Computed values

We ran r2SCAN meta-GGA on Ge2InGaTe5 in P3m1 (at 3 GPa) and found that its Fermi-level density of states is 0.297 states/eV per atom.

We ran DFT (PBE) on CoAg2Cu in Ama2 (under uniaxial strain of -1% in the [010] direction) and found that its near-Fermi-level density of states (DOS, window half-width ≈ 0.2 eV) is 0.726 states/eV per atom, its degree of spin polarisation around E_F is -57.60 % and its max. atomic spin moment m_s is 1.573 Bohr magnetons.

When Ge2OF2 in C2/m (-0.5% biaxial strain parallel to (001)) is calculated with r²SCAN+rVV10, the a-axis length is 8.580 angstrom, the lattice parameter c is 4.770 angstrom, the theoretical density is 4.310 g cm⁻³, the d_min(Ge–first shell) is 1.893 angstrom and the out-of-plane strain normal to (001) is 0.275 %.

When Cs2HgO2 in I4/mmm (-1% biaxial strain parallel to (001)) is calculated with DFT (PBE), the calculated bandgap is 2.08 eV.

When Mn2Sb in P4/nmm is calculated with DFT (PBEsol) (remark: not the ground state), the magnetization M is 1.65 μ_B/atom. When it is measured, the saturation moment per atom is 0.627 μB (0 K, absolute saturation).

We ran PET-OMat-S (machine-learned potential) on Li2Pt7Pd7 in Cm (+1.6% biaxial strain in the (010) plane) and found that its average volume per atom is 15.3 A^3/atom.

We ran DFT (PBE) on VTaC2 in P-6 (+2.4% biaxial strain in the (11-20) plane) and found that its strain energy E_s is 12.23 meV per atom and its mean in-plane stress (negative in compression) is 6.460 GPa.

When Ce3Tl in Pm-3m (ε_biax = +3% in the (001) plane, all other strains zero) is calculated with r2SCAN meta-GGA (remark: doubtful), the strain energy E_s is 11.68 meV per atom and the mean in-plane stress (negative in compression) is 2.723 GPa.

When delafossite copper indium oxide in R-3m is calculated with DFT (PBEsol) (remark: doubtful), the hole effective mass (harmonic mean over directions) is 3.155 m₀.

We ran PET-MAD-S 1.6 (machine-learned potential) on MgZnHgTe3 in C222 and found that its formation energy is -0.62 eV atom⁻¹.

We ran LAK on Pb2FeNbO6 in Pmm2 (spins antiparallel between neighbouring (001) planes) and found that its magnetization M is 0.00 μ_B/atom.

We ran PBE+D3(BJ) on Mo3ReS8 in P-6m2 and found that its average volume per atom is 17.1 A^3/atom.

When rock-salt CsBr in Fm-3m (at 2 GPa) is calculated with PBE0, the calculated min. direct gap is 6.669 eV. Experiment gives CsBr (Pm-3m) at ambient pressure a band gap of 7.3 eV.

When HfVO4 in Pc is calculated with PET-OMat-S (machine-learned potential), the average volume per atom is 10.9 A^3/atom.

We ran DFT (PBE) on Y2Al3BN6 in Cm and found that its calculated min. direct gap is 2.364 eV.

When HfZrTi2N4 in Cm is calculated with PET-MAD-S 1.6 (machine-learned potential) (remark: without LO-TO splitting), the highest phonon wavenumber at q = 0 (without LO–TO splitting) is 596 cm⁻¹.